r2SCAN meta-GGA run on Rb2CaHf11N16 [P2_1/c] finished: volume per atom = 15.2 Å³/atom
PBE0 run on Cd(HF)(AsF6)2 [P2_1/c] finished: calculated VBM–CBM gap = 7.64 eV
r2SCAN+U run on Ba2CuFeO5 [Pmmm] finished: volume per atom = 13.7 Å³/atom
r2SCAN+rVV10 run on LaP2 [P2_1/c] finished: volume per atom = 22.7 Å³/atom [experiment: LaP2 (Cc): volume 22.77 Å³/atom (diffraction)]
DFT (PBE) run on LiBaRh [P63/mmc] finished: density ρ = 5.60 g/cc, formation energy with respect to competing phases = 77 meV atom⁻¹, E_coh = 3.13 eV per atom, density of states at the Fermi level = 0.06 per eV per atom
r2SCAN+rVV10 run on Nb3Rh2Bi2(0 0 1) [P4/mmm] finished: surface energy per unit area = 0.16 J m⁻²
r2SCAN meta-GGA run on P impurity in strained Si(001) under Sb (ε = −3.2%, Δμ_Sb = −0.55 eV) finished: surface energy γ = 0.968 J m⁻², clearing chemical potential = -0.975 eV, distance to the nearest phase transition = 0.42 eV
HSE06 hybrid DFT run on hexagonal BaBr2 [P-62m] finished: calculated smallest direct band-gap energy Eg,dir = 4.93 eV
r2SCAN meta-GGA run on Ca2YAcNi8 [R3m], H_i center finished: E_bind (single H interstitial) = 0.49 eV, effective volume of one added hydrogen atom = 4.9 Å³
r2SCAN meta-GGA run on SiC: 4H-SiC with 3 C and 1 O added, and 2 Si removed, structure 9e8d1e finished: total energy change from the initial state = -7.48 eV
r2SCAN meta-GGA run on CaPd6Cd [Pmma] finished: calculated VBM–CBM gap = 0.00 eV
r2SCAN meta-GGA run on SrBeF4 [Pnma] finished: density ρ = 3.95 g/cc, formation energy with respect to competing phases = 11 meV atom⁻¹, E_coh = 5.43 eV per atom
r2SCAN+rVV10 run on GdBrCl2 [P2_1/m] finished: density ρ = 5.05 g/cc, formation energy with respect to competing phases = 5 meV atom⁻¹, E_coh = 4.59 eV per atom
r2SCAN+rVV10 run on AgAl5S8 [F-43m] finished: volume per atom = 18.4 Å³/atom
r2SCAN meta-GGA run on CdCo2O4 [Fd-3m] finished: formation enthalpy = -1.32 eV per atom
DFT (PBE) run on NiPt2Zn [P4/mmm] finished: total magnetic moment per atom = 0.23 μB/atom
r2SCAN meta-GGA run on ZrGe2 [Cmcm] finished: total magnetic moment per atom = 0.00 μB/atom
r2SCAN+rVV10 run on TlBO3 [R-3c] finished: total magnetic moment per atom = 0.00 μB/atom
HSE06 hybrid DFT run on SmSI [R-3m] (remark: 4f levels left out) finished: calculated VBM–CBM gap = 3.24 eV
r2SCAN meta-GGA run on Sc2Hf9N12 [R-3m] finished: volume per atom = 11.8 Å³/atom
r2SCAN meta-GGA run on NaGaSnS4 [I-4] finished: density ρ = 3.14 g/cc, formation energy with respect to competing phases = 34 meV atom⁻¹, E_coh = 3.54 eV per atom [experiment: NaGaSnS4 (cubic): density 3.069 g/cm³ (X-ray density)]
r2SCAN meta-GGA run on NdMgSnSb [P4/nmm] finished: density ρ = 6.32 g/cc, formation energy with respect to competing phases = 75 meV atom⁻¹, density of states at the Fermi level = 0.23 per eV per atom
VASP (PBEsol with hybrid band edges) run on 15% WS2-alloyed MoS2:P (N_P = 10^19.7 cm⁻³, T_growth = 650 °C, anion share = 0.7) (remark: in holes, at the solubility limit) finished: log10 of the maximum achievable doping in cm⁻³ = 15.73
Our DFT code (LDA) run on TiC/3 nm HfO2/0.7 nm SiO2 (O-plane vacancies: 3, contact-plane vacancies: 4, 2nd plane: 2 O) finished: threshold voltage = 0.435 V, log₁₀(J_gate) = -10.3 A/cm², areal carrier density in the channel = 3.03 10¹²/cm², effective work function (EWF) = 4.66 eV, interfacial work of separation = 9.83 J m⁻²
r2SCAN+rVV10 run on Na3TlI4 [Cmcm] finished: density ρ = 4.69 g/cc, formation energy with respect to competing phases = 16 meV atom⁻¹, E_coh = 2.71 eV per atom
r2SCAN meta-GGA run on Th2Au [I4/mcm], (001) surface finished: surface energy per unit area = 1.15 J m⁻²
r2SCAN meta-GGA run on Th2Ir2Pb [P4/mbm] finished: volume per atom = 23.6 Å³/atom
r2SCAN meta-GGA run on LiBa3Tb8Pd4O20 [P1] (remark: 4f moments left out; the magnetic order is undecided) finished: maximum on-site magnetic moment = 0.10 μB, saturation magnetization = 0.02 T, absolute value of the spin polarization at EF = 85 %, ferromagnetic stabilization energy relative to the lowest competing magnetic order = 5 meV per magnetic atom
HSE06 hybrid DFT run on Rb2ZrO3 [Cmcm] finished: calculated smallest direct band-gap energy Eg,dir = 5.24 eV
band-to-band tunnelling in the simulated diode, from HSE06-matched PBE bands run on 3 × 10¹⁶ cm⁻³ doped, 0.5 µm thick InP layer finished: tunneling current density at breakdown (log10) = -9.14 A/cm²
r2SCAN meta-GGA run on Os2GaB [Amm2] finished: density ρ = 15.81 g/cc, E_coh = 6.36 eV per atom, density of states at the Fermi level = 0.31 per eV per atom
r2SCAN meta-GGA run on Hf2RhAu [P4/nmm] finished: density ρ = 14.92 g/cc, formation energy with respect to competing phases = 107 meV atom⁻¹, E_coh = 6.06 eV per atom, density of states at the Fermi level = 0.44 per eV per atom